PET-OMAD-S (machine-learned potential) run on copper indium disulfide (R3m) finished: formation energy = -0.5 eV per atom; vs expt.: CuInS2 (I-42d): formation enthalpy -221.7 kJ/mol
rSCAN run on Li2BaTe2 (I4/mmm) (remark: doubtful) finished: electron effective mass = 0.43 electron masses
DFT-LDA run on CuSn (P6/mmm) finished: density of states within about 0.2 eV of the Fermi level = 0.403 states/eV per atom
TPSS run on K2Mg2PSb (P4mm) (remark: doubtful) finished: hole mass (harmonic mean over directions) = 0.593 m_e
DFT (r2SCAN) run on strontium orthogermanate (I4/mmm), +2% biaxial strain parallel to (001) (remark: without LO-TO splitting) finished: highest zone-center phonon = 588 cm⁻¹
DFT (PBEsol) run on CsSbTe2 (R3m) finished: shear modulus (Hill average) = 14.43 GPa, Young's modulus (Hill average) = 36.89 GPa, elastic constant C11 = 42.78 GPa, elastic constant C12 = 17.35 GPa, elastic constant C13 = 19.99 GPa
HSE06+D3 run on dinitrogen monoxide (Pnma), at 4 GPa (remark: without LO-TO splitting) finished: highest zone-center phonon = 2525 cm⁻¹
SOGGA run on MgCdO2 (R3m), at 8 GPa finished: lowest optical phonon at the zone centre (negative if imaginary) = 59.34 cm⁻¹
DFT-LDA run on In5N4 (R-3m) finished: calculated band gap = 0.0 eV
MS1 run on Ge2NiF6 (P-3) finished: magnetic moment = 0.2 μB per atom
DFT (r2SCAN) run on Au4AgIn (C2/m) finished: electron-phonon coupling constant λ = 0.430, electrons' mean free path at 300 K = 12.09 nm
DFT (PBEsol) run on GaAl3As3Sb (Cm), under biaxial strain of -1.5% in the (100) plane, other dimensions fixed finished: lowest optical phonon at the zone centre (negative if imaginary) = 50.20 cm⁻¹